{"formula": "TiAu2", "sg": "P6/mmm, No. 191", "xc": "optB86b-vdW", "atomic volume [Å3/atom]": 16.9, "experimental value": "TiAu2 (I4/mmm): volume 16.74 Å³/atom (diffraction)"}
{"formula": "C10H12O8", "sg": "P-1, No. 2", "case": "at 2 GPa", "xc": "DFT (LDA)", "calculated band-gap energy [eV]": 2.90}
{"formula": "La3RuSn", "sg": "Pm-3m, No. 221", "xc": "PET-OMAD-S (machine-learned potential)", "E_f [eV per atom]": -0.42}
{"formula": "Pb3BiO6", "sg": "R-3, No. 148", "xc": "SevenNet-l3i5 (machine-learned potential)", "min. optical phonon freq. at Γ (imag. as negative) [cm⁻¹]": 63.98}